Calculations on NbMoSe3Te (P3m1) with MS2 yield a density of states within about 0.2 eV of the Fermi level of 0.570 states/eV per atom.
With r²SCAN, we obtain for half-Heusler MgNiBi (F-43m) a density of states within about 0.2 eV of the Fermi level of 0.473 states/eV per atom and a mean Fermi velocity of 6.948 10⁵ m/s.
Calculations on Sc2Ga (P63/mmc) with PET-MAD-S 1.6 (machine-learned potential) yield a volume of 20.3 Å³/atom.
With PBEsol, we obtain for MgAgAs-type LuNiSb (+2.4% equibiaxial strain in (111)) a lowest optical phonon at the zone centre (negative if imaginary) of 151.1 cm⁻¹.
With PBEsol, we obtain for C6Ta5Zr (No. 164) (remark: doubtful: it includes the strain energy of another functional's geometry) a formation energy of -0.73 eV/atom.
With PBEsol, we obtain for GeHg2Se4 (No. 82) a volume of 26.1 Å³/atom. As measured, it has a volume of 25.93 Å³/atom (diffraction).
Calculations on Hf2SSeTe6W2 (No. 6) (fixed W2Mo2SeSTe6 cell) with rev-vdW-DF2 yield a mean distance to the nearest neighbour of 2.652 Å and a mean distance from the Hf site to its 6 nearest neighbours of 2.804 Å.
With PBE, we obtain for Sr2ScNbO6 (I4/mmm) a calculated band gap of 2.74 eV.